V2Al3 [P4/m] by DFT-PBEsol → ρ(300 K) 39.3 μΩ·cm
ordered IrAsTe0.25Se0.75 [R3] by DFT-r2SCAN → crystallographic density Dx 10.82 g/cm^3, average distance from each atom to its closest neighbor 2.473 angstrom, cell length a 8.574 angstrom, unit cell dimension c 10.37 angstrom, average distance from Te to its 4 nearest neighbors 2.574 angstrom, average distance from Se to its 4 nearest neighbors 2.528 angstrom
LaYRu2Co2B4 [C222] by DFT-PBEsol → formation energy -0.50 eV per atom
BeMn3S4 [Cm] by DFT-PBEsol → crystallographic density Dx 3.535 g/cm^3, average distance from each atom to its closest neighbor 2.219 angstrom, cell length a 6.126 angstrom, b-axis lattice constant 3.656 angstrom, unit cell dimension c 12.67 angstrom, cell angle beta (conventional cell) 90.19 °
Cs2Ba2AsSb [P4mm], at 2 GPa by DFT-PBEsol → softest optical mode frequency at q = 0 (negative if unstable) 28.01 cm^-1
HgZn3SeTe3 [Amm2] by r2SCAN+D4+SOC → CBM effective mass 0.09 m₀
ordered Hf0.5Zr0.5VSn [Cmcm] by AM05 → density of states N(E) averaged over approximately EF ± 0.4 eV 0.732 states/eV per atom
L12 Ni3Sn, +0.8% [001] uniaxial strain by HISS → mean atomic volume 12.3 Å^3/atom [measured: unstrained Ni3Sn (Pm-3m): volume = 13.03 Å³/atom (diffraction)]
Al6P3SbAs2 [Cm], on the lattice of Ga6P3SbAs2 by GFN1-xTB (tight binding) → softest optical mode frequency at q = 0 (negative if unstable) 43.69 cm^-1
SnSi3 [P-6m2] by DFT-HSE06 → softest optical mode frequency at q = 0 (negative if unstable) 52.04 cm^-1
YIrH6 [R-3m] by DFT-HSE06 → calculated Eg^dir 3.803 eV, hole eff. mass (directional harmonic avg.) 0.295 m₀, Hill-averaged shear modulus GH 49.26 GPa, E_Hill 123.9 GPa, C11 174.7 GPa, C12 44.55 GPa
ferroelectric orthorhombic ZrO2 by rigid-ion Morse (force field) → mean atomic volume 11.4 Å^3/atom [measured: volume = 11.28 Å³/atom (diffraction)]
ordered Cs0.5K0.5MgSb0.25As0.75 [I4mm], biaxial ε∥ = +0.75%, (001) plane by DFT-r2SCAN → mean atomic volume 31.2 Å^3/atom
Se [Cmcm] by rev-vdW-DF2 → mean atomic volume 29.3 Å^3/atom [measured: Se (P21/c): volume = 29.25 Å³/atom (150 K, diffraction)]
ZrAu2Al [P63/mmc] by DFT-HSE06 → mean atomic volume 18.4 Å^3/atom
Li2PtO2 [Immm], using the Li2NiO2 cell parameters by r2SCAN+rVV10 → calculated Eg^dir 2.062 eV
LiTaSe3 [R3c] by r2SCAN+D3(BJ)-ATM (remark: without LO-TO splitting) → highest phonon wavenumber at q = 0 (without LO–TO splitting) 310 cm^-1
Rb2NaGaI4 [P2/m] by DFT-HSE06 → mean atomic volume 43.1 Å^3/atom
ordered Sn0.75Si0.25O2 [Immm] by DFT-r2SCAN → mean atomic volume 11.0 Å^3/atom
ordered Ca4NBiTe0.5Se0.5 [Amm2] by DFT-r2SCAN (remark: without LO-TO splitting) → highest phonon wavenumber at q = 0 (without LO–TO splitting) 461 cm^-1
CaMg2Sb2 [P-3m1], at 2 GPa by PET-OMAD-S (machine-learned potential) → Hill-averaged shear modulus GH 29.22 GPa, E_Hill 73.04 GPa, C11 91.40 GPa, C12 35.36 GPa, C13 28.69 GPa, C33 73.81 GPa
MoPt2 [Immm], -2% [010] uniaxial strain by MEAM (force field) → softest optical mode frequency at q = 0 (negative if unstable) 94.45 cm^-1
Ba2SnF6 [Immm] by DFT-PBEsol → formation energy -3.33 eV per atom
ordered Mg0.25Cd0.5Hg0.25S [I-42m], biaxial ε∥ = -0.5%, (001) plane by mBEEF → E(ε) − E(0) 0.295 meV per atom, mean in-plane normal stress in the tension-positive convention -0.278 GPa